| Crystal | Space group | Functional | E_f [eV/atom] | observed |
|---|---|---|---|---|
| MgCu2 | #191 | r²SCAN | 0.00 | MgCu2 (Fd-3m): formation enthalpy = -34.79 kJ/mol (powder, solution calorimetry in liquid aluminium) |
| KMgAlH6 | #139 | GGA-PBEsol | -0.16 | - |